Simulation summary

AgCo$_4$ in I4/m, keeping the IrCo$_4$ lattice by r2SCAN → total magnetic moment per atom 1.4 Bohr magnetons per atom
quaternary Heusler MnRhCoSn in F-43m by PBEsol+SOC → total magnetic moment per atom 1.3 Bohr magnetons per atom; vs expt.: saturation moment per atom = 1.208 μB (5 K, SQUID magnetometry)
2H delafossite CuCrO$_2$, biaxially strained by +0.75% in the (0001) plane by r2SCAN → total magnetic moment per atom 0.8 Bohr magnetons per atom
Y$_{16}$Ni$_4$Zn$_3$Al in R3m by PBE → total magnetic moment per atom 0.0 Bohr magnetons per atom
CeCuHf$_2$N$_4$ in Cmcm by PBEsol → total magnetic moment per atom 0.0 Bohr magnetons per atom
MnSn$_3$O$_8$ in R-3m, keeping the MnPt$_3$O$_8$ lattice by rev-vdW-DF2 → total magnetic moment per atom 0.2 Bohr magnetons per atom
FePd$_4$Ni$_4$ in I4/mmm, +3% equibiaxial strain in (110), other strain components zero by r2SCAN → total magnetic moment per atom 0.9 Bohr magnetons per atom
MnCo2Pb in Fm-3m by r²SCAN+SOC → total magnetic moment per atom 1.4 Bohr magnetons per atom
PtCo5Al6 in Cmmm by LDA → total magnetic moment per atom 0.1 Bohr magnetons per atom
MgScTi$_4$Co$_6$ in I4/mmm, under 10 GPa by PBEsol → total magnetic moment per atom 0.0 Bohr magnetons per atom
Pt$_4$Ni$_5$ in I4/mmm, biaxially strained by +1.6% in the (001) plane by PBEsol → total magnetic moment per atom 0.5 Bohr magnetons per atom
W3FeCo4 in I4/mmm, on the lattice of Cr3FeCo4 by PBEsol → total magnetic moment per atom 0.0 Bohr magnetons per atom
Co3PtNi4 in Cm by PBEsol → total magnetic moment per atom 1.0 Bohr magnetons per atom
Cr$_2$Fe$_5$Pd$_3$ in P2/m, applied [001]–[010] shear of +1.12% by r2SCAN (remark: doubtful: the cells may be in different spin or electronic states, so their differences needn't come from the stated change) → total magnetic moment per atom 2.1 Bohr magnetons per atom
HgMnSeTe in P-4m2 by HSE06 (remark: not the ground state) → total magnetic moment per atom 1.2 Bohr magnetons per atom
Mn$_3$GeN$_2$ in P6$_3$/mmc by SOGGA11 → total magnetic moment per atom 0.7 Bohr magnetons per atom
SmAuO$_3$ in Pm-3m, keeping the SmCuO$_3$ lattice by PBEsol → total magnetic moment per atom 1.1 Bohr magnetons per atom
Ag$_2$MnSeO$_6$ in R3, parallel spin configuration by HSE06 → total magnetic moment per atom 0.3 Bohr magnetons per atom
ScFeGe in I4/mmm, (100)-layered antiferromagnetic order by PBEsol → total magnetic moment per atom 0.0 Bohr magnetons per atom
CrRh$_3$ in Pm-3m, uniaxial strain ε = +2.4% along [111] by PBEsol → total magnetic moment per atom 0.3 Bohr magnetons per atom
UNiGa in P-62m by LDA → total magnetic moment per atom 0.5 Bohr magnetons per atom; vs expt.: saturation moment per atom = 0.433 μB (single crystal, along c)
Pd$_2$PtCo$_5$ in Cmmm by PBEsol → total magnetic moment per atom 1.2 Bohr magnetons per atom
MgCdCoAs$_2$O$_8$ in P1, biaxially strained by -0.8% in the (001) plane by r2SCAN → total magnetic moment per atom 0.2 Bohr magnetons per atom
Ba$_2$FePbO$_6$ in Fm-3m by TM (remark: not the ground state) → total magnetic moment per atom 0.3 Bohr magnetons per atom
Hf$_4$FeCu$_3$ in Pmmm, biaxially strained by +2.4% in the (001) plane by PBEsol → total magnetic moment per atom 0.0 Bohr magnetons per atom
TiVPd$_{10}$ in C2/m by PBEsol → total magnetic moment per atom 0.0 Bohr magnetons per atom
Fe$_6$Cu$_3$PdIr$_2$ in P4/mmm by HSE06 → total magnetic moment per atom 1.6 Bohr magnetons per atom
Co$_6$Cu$_2$FeNi in Amm2, keeping the Co$_6$Pd$_2$FeNi lattice by PBEsol → total magnetic moment per atom 1.3 Bohr magnetons per atom
U$_4$Te$_3$O$_4$ in I4/mmm by HSE06 → total magnetic moment per atom 0.9 Bohr magnetons per atom
CsKMoBr6 in F-43m by PBEsol+SOC → total magnetic moment per atom 0.2 Bohr magnetons per atom
USn in Pm-3m by r2SCAN → total magnetic moment per atom 1.8 Bohr magnetons per atom
Sr$_2$CuCrO$_3$S in Pmmn, up-down-up-down spin configuration by M08-HX → total magnetic moment per atom 0.0 Bohr magnetons per atom